Calculated properties

DFT (r2SCAN) gives KTcO(PO$_{4}$) (space group Pnma) a volume of 13.2 Å³/atom.
DFT (PBE) predicts that Rb$_{3}$BF$_{6}$ (space group Fm$\bar{3}$m) has a volume of 16.3 Å³/atom.
r²SCAN+rVV10 gives Ta4SiSb2I2 (space group C2/m) a volume of 26.1 Å³/atom.
r²SCAN+rVV10 predicts that LaVF6 (space group R-3) has a volume of 11.7 Å³/atom.
r²SCAN+rVV10 gives NiTa4Te4 (space group P4/m) a volume of 28.9 Å³/atom.
r²SCAN+rVV10 predicts that K$_{2}$CaY$_{2}$Se$_{5}$ (space group P2/m) has a volume of 28.1 Å³/atom.
DFT (r2SCAN) gives MgAl$_{2}$ (space group I4$_{1}$/amd) a volume of 17.8 Å³/atom.
DFT (PBE) predicts that BaEr$_{3}$O$_{4}$N (space group Cmc2$_{1}$) has a volume of 15.4 Å³/atom.
r²SCAN+U predicts that Ni$_{3}$O$_{3}$(OH) (space group Imma) has a volume of 8.9 Å³/atom.
r²SCAN+rVV10 predicts that Ca$_{4}$Y$_{2}$Th$_{2}$Te$_{11}$ (space group P$\bar{3}$m1) has a volume of 35.2 Å³/atom.
DFT (r2SCAN) predicts that PdOsCl$_{6}$ (space group R3) has a volume of 24.8 Å³/atom.
r²SCAN+U gives K$_{2}$Ti$_{3}$F$_{12}$ (space group I4mm) a volume of 15.7 Å³/atom.
hybrid DFT (HSE06) gives AgMn$_{2}$FeS$_{4}$ (space group I$\bar{4}$2m) a volume of 21.7 Å³/atom.
r²SCAN+rVV10 gives Be$_{4}$P$_{2}$Se (space group I$\bar{4}$m2) a volume of 14.2 Å³/atom.
DFT (r2SCAN) gives Mn$_{3}$Si$_{2}$ (space group I4/mmm) a volume of 14.1 Å³/atom.
r²SCAN+rVV10 gives Pb$_{2}$HgF$_{6}$ (space group P$\bar{6}$2c) a volume of 14.3 Å³/atom.
DFT (r2SCAN) predicts that Hf$_{9}$Re$_{4}$Al (space group P6$_{3}$/mmc) has a volume of 19.8 Å³/atom.
r²SCAN+rVV10 predicts that MgI$_{2}$ (space group Fd$\bar{3}$m) has a volume of 34.2 Å³/atom. As measured, MgI2 (P-3m1) has a volume of 34.18 Å³/atom (150 K, diffraction).
DFT (r2SCAN) gives U$_{2}$BN (space group R$\bar{3}$m) a volume of 14.2 Å³/atom.
r²SCAN+rVV10 gives RaI$_{2}$ (space group Pnma) a volume of 44.3 Å³/atom.
DFT (r2SCAN) predicts that PdF$_{2}$ (space group Im$\bar{3}$m) has a volume of 16.8 Å³/atom. Experiment gives PdF2 (P42/mnm) a volume of 13.64 Å³/atom (diffraction).
r²SCAN+rVV10 predicts that Pt$_{2}$ZrSe$_{6}$ (space group P$\bar{3}$1m) has a volume of 24.1 Å³/atom.
DFT (PBE) gives TbMgCd$_{4}$ (space group F$\bar{4}$3m) a volume of 23.7 Å³/atom.
DFT (r2SCAN) gives KSrRuO$_{4}$ (space group P4/nmm) a volume of 14.0 Å³/atom.
r²SCAN+U predicts that Ac$_{2}$MnPtO$_{6}$ (space group Fm$\bar{3}$m) has a volume of 13.2 Å³/atom.
DFT (r2SCAN) gives BaMn$_{3}$NiP$_{3}$ (space group P4/nmm) a volume of 18.1 Å³/atom.
DFT (r2SCAN) predicts that K$_{4}$CuSe$_{3}$ (space group I4/m) (spin polarisation off) has a volume of 27.6 Å³/atom.
DFT (r2SCAN) predicts that CaLaSn (space group P6$_{3}$/mmc) has a volume of 31.2 Å³/atom.
r²SCAN+rVV10 gives cryolithionite (Na$_{1.5}$Li$_{1.5}$AlF$_{6}$) a volume of 10.7 Å³/atom. Experimentally, it has a volume of 11.13 Å³/atom (diffraction).
r²SCAN+rVV10 predicts that LuAuTe2 (space group P-3m1) has a volume of 27.1 Å³/atom.
HSEsol predicts that CsTlTiO$_{3}$ (space group P2$_{1}$/m) has a volume of 19.6 Å³/atom.
DFT (r2SCAN) predicts that K$_{2}$W$_{2}$O$_{7}$ (space group I4/mmm) has a volume of 14.3 Å³/atom. In the lab, K2W2O7 (P21/c) shows a volume of 14.36 Å³/atom (diffraction).